DFT results

Compound & Space group & System & experiment & Theory & Result \\
\hline
scheelite-type SrMoO$_4$ & I4$_1$/a, tetragonal & - & density = 4.662 g/cm³ (298 K) & r2SCANh & calculated least direct gap 5.09 eV; density 4.71 g/cm³; energy above competing phases -262 meV/atom \\
ZnInAsTe & Pmn2$_1$, orthorhombic & - & - & r2SCAN+rVV10 & volume 28.1 Å³ per atom \\
Ca2SBr2 & P-3m1 & - & - & HSE06+D3 & calculated least direct gap 5.25 eV; calculated band gap with spin-orbit coupling 4.34 eV; density 3.33 g/cm³; energy above competing phases 14 meV/atom \\
Mg3MnTe4 & P-4m2 & - & - & PBEsol+U, on the structure from r2SCAN & electronic permittivity 5.84 \\
Ag4Ga & I4/m & - & - & DFT-r2SCAN & shear modulus 19 GPa; Young's modulus 53 GPa \\
LiGaO$_2$ & Pna2$_1$, orthorhombic & - & band gap = 5.6 eV (powder, optical band gap) & DD-r2SCANH with spin-orbit coupling & calculated band gap 6.86 eV \\
half-Heusler MnPtSn & F-43m & (110) surface & - & DFT-r2SCAN & surface energy 1.18 J/m² \\
Fe5Al2B & I4/mcm & (321) surface & - & DFT-r2SCAN & surface energy 1.87 J/m² \\
ScAg$_5$ & P-62m, hexagonal & - & - & DFT-r2SCAN & product of λ and the phonons' mean square energy in r2SCAN, with any correction for spin-orbit coupling 81 meV²; logarithmic mean energy of the phonons that couple 11.8 meV \\
AgCuCdSnS$_4$ & I-4, tetragonal & bands: hse06, direction: fastest, kelvin: 300, field: 47, length: 50 & - & ensemble Monte Carlo (on r2SCAN's valleys corrected by HSE06) & maximum drift velocity of electrons 1.73 10⁷ cm/s; field at which electrons reach 90% of their maximum velocity 18 kV/cm; field at the electrons' peak velocity 25 kV/cm; fall of the electrons' velocity between the field of its maximum and twice that field 24 %; drift velocity of electrons at 47 kV/cm 1.36 10⁷ cm/s; mean energy of electrons at 47 kV/cm 0.517 eV \\
Sr$_4$Cu$_3$Si & Pmm2, orthorhombic & - & - & r2SCAN+rVV10 & density 4.26 g/cm³; energy above competing phases 59 meV/atom; cohesive energy 3.27 eV/atom \\
Sc$_3$Ti$_5$N$_8$ & R-3m, rhombohedral & - & - & r2SCAN with the coupling to phonons & Sommerfeld coefficient γ in r2SCAN 20.52 mJ/(mol K²) \\